Simulation summary

GFN1-xTB (tight binding) gives ordered MoS0.5Se1.5 (space group P-3m1) (remark: doubtful: it relaxed to a cell whose proportions differ from the given one's by over 8%) a shear modulus (Hill average) of 21.23 GPa, a Young's modulus (Hill average) of 55.08 GPa, an elastic constant C11 of 130.3 GPa, an elastic constant C12 of 32.19 GPa and an elastic constant C13 of 8.54 GPa.
DFT-r2SCAN gives HfTiNb2Si4 (space group Pm) (-0.75% biaxial strain in the (100) plane) a density of states within about 0.2 eV of the Fermi level of 0.446 states/eV per atom, an energy relative to the unstrained cell of 2.069 meV/atom and a mean in-plane stress, positive in tension of -2.677 GPa.
vdW-DF-cx predicts that In4Ga4SSe7 (space group P3m1) (remark: doubtful: it includes the strain energy of another functional's geometry) has a formation energy of -0.49 eV/atom.
DFT-r2SCAN predicts that LaLuSc2O6 (space group P-3m1) (-0.5% isotropic strain within the (0001) plane) has a strain normal to the (0001) plane of 0.547 %.
MACE-MPA-0 (machine-learned potential) predicts that BaSrZr2O6 (space group P4/mmm) ([100], [001] shear strain component = +1.8%) has an energy relative to the unstrained cell of 1.111 meV/atom and a shear stress of 1.309 GPa.
PW91 predicts that HfWO5 (space group Pmn21) (remark: doubtful) has a hole mass (harmonic mean over directions) of 3.986 m_e.
As measured, unstrained CdSnO3 (perovskite type, Pnma) has a density of 7.615 g/cm³ (X-ray cell volume). DFT-PBEsol gives CdSnO3 (space group C2/m) (-3.6% isotropic strain within the (001) plane) a lattice constant a of 13.44 Å, a lattice constant b of 3.171 Å, a lattice constant c of 6.587 Å, a density of 6.792 g/cm³, a mean distance to the nearest neighbour of 2.053 Å and a shortest distance from O to its first shell of neighbours of 1.956 Å.
DFT-r2SCAN predicts that CdHg3S2Te2 (space group Cmm2) has a density of 7.027 g/cm³, a mean distance to the nearest neighbour of 2.646 Å, a lattice constant a of 8.859 Å, a lattice constant b of 8.861 Å, a lattice constant c of 6.222 Å and a mean distance from the Hg site to its 4 nearest neighbours of 2.716 Å.
DFT-PBE gives PbTiO3 (space group Pm-3m) (on the lattice of PbZrO3) a calculated smallest direct gap of 1.723 eV.
In experiments on unstrained MgO (Fm-3m), the volume is 9.34 Å³/atom (diffraction). DFT-PBEsol predicts that B1 MgO (+1% isotropic strain within the (001) plane) has a volume of 9.5 Å³/atom.
DFT-PBEsol gives ordered In0.25Ga0.75P (space group Cm) a shear modulus (Hill average) of 45.07 GPa, a Young's modulus (Hill average) of 113.5 GPa, a Poisson's ratio (Hill average) of 0.259, a Vickers hardness (empirical estimate) of 6.806 GPa and a longitudinal speed of sound in a polycrystal of 5.645 km/s.
MACE-MPA-0 (machine-learned potential) predicts that Rb2InGaSe4 (space group I-42m) has a lowest optical phonon at the zone centre (negative if imaginary) of 41.66 cm⁻¹.
DFT-PBEsol gives PdCo2PtGe2 (space group P-6m2) a magnetic moment of 0.41 μB/atom.
DFT-PBE predicts that Ga2SiO5 (space group Pnnm) (+0.5% isotropic strain within the (010) plane) has a calculated band gap of 3.12 eV.
PBE+D3(BJ) predicts that 1T-IrTe2 (+1% isotropic strain within the (0001) plane) has a lowest optical phonon at the zone centre (negative if imaginary) of 118.6 cm⁻¹.
PBE+D2 predicts that ZnSiN2 (space group P3m1) has a lowest optical phonon at the zone centre (negative if imaginary) of 161.9 cm⁻¹.
DFT-PBE predicts that AuCu3-type ScGa3 has a density of states within about 0.2 eV of the Fermi level of 0.421 states/eV per atom, a mean Fermi velocity of 6.939 10⁵ m/s, a shear modulus (Hill average) of 36.71 GPa, a Young's modulus (Hill average) of 94.52 GPa, an elastic constant C11 of 127.4 GPa and an elastic constant C12 of 47.40 GPa.
DFT-PBEsol predicts that Pb2ZrSnO6 (space group P4mm) has a hole mass (harmonic mean over directions) of 0.988 m_e.
GFN1-xTB (tight binding) predicts that zinc-blende GaAs (-1.6% isotropic strain within the (001) plane) has an energy relative to the unstrained cell of 3.317 meV/atom and a mean in-plane stress, positive in tension of -1.418 GPa.
DFT-PBEsol predicts that a sheet of WSe2 has an ionization potential of 5.09 eV.
HSE06@PBE predicts that Zn2SSe (space group P3m1) (-1.2% biaxial strain in the (0001) plane) has a calculated band gap of 2.63 eV.
MACE-MPA-0+D3(BJ) (machine-learned potential) predicts that ordered Hf0.5Zr0.5Cl4 (space group P2) has a lowest optical phonon at the zone centre (negative if imaginary) of 39.36 cm⁻¹.
DFT-PBE gives NaLiTaNbO6 (space group R3) a volume of 12.5 Å³/atom.
DFT-PBE gives wurtzite BeO (+1% strain applied along the [11-20] axis) an energy relative to the unstrained cell of 0.730 meV/atom and a uniaxial stress, positive in tension of 3.782 GPa.
DFT-PBE predicts that Hf2Ti2C3N (space group R-3m) (+3% strain applied along the [0001] axis) has a density of states within about 0.2 eV of the Fermi level of 0.159 states/eV per atom, an energy relative to the unstrained cell of 13.61 meV/atom and a uniaxial stress, positive in tension of 13.03 GPa.
MACE-MPA-0 (machine-learned potential) predicts that monoclinic WO3 (space group P21/c) (+1.2% isotropic strain within the (100) plane) (remark: doubtful) has an energy relative to the unstrained cell of 1.759 meV/atom and a mean in-plane stress, positive in tension of 2.256 GPa.
Experimentally, GeO2 (P42/mnm) has a volume of 9.22 Å³/atom (diffraction). r2SCAN+D3(BJ)-ATM gives β-cristobalite-type GeO2 (space group I-42d) a volume of 15.7 Å³/atom.
DFT-PBEsol predicts that Tl3SbS3 (space group R3m) (uniaxial ε_[11-20] = +2.25%, ε⊥ = 0) has a mean distance to the nearest neighbour of 2.687 Å, a shortest distance from Sb to its first shell of neighbours of 2.456 Å and a longest distance from Sb to its first shell of neighbours of 2.459 Å.
DFT-r2SCAN gives ordered Hf0.25Ti0.75N (space group Cmmm) a volume of 10.1 Å³/atom.
DFT-PBE gives TaVO5 (space group Pm) (remark: doubtful) an electron effective mass of 0.74 m_e.
DFT-PBE predicts that cubic SnO2 (space group Pa-3) (at a pressure of 2 GPa) (remark: doubtful) has a hole mass (harmonic mean over directions) of 2.667 m_e.
DFT-PBE predicts that ScFe3Co8Ga4 (space group R-3m) has a calculated gap between filled and empty bands at the mesh's k-points, which can be wider than the band gap (0 if under 0.1 eV) of 0.00 eV.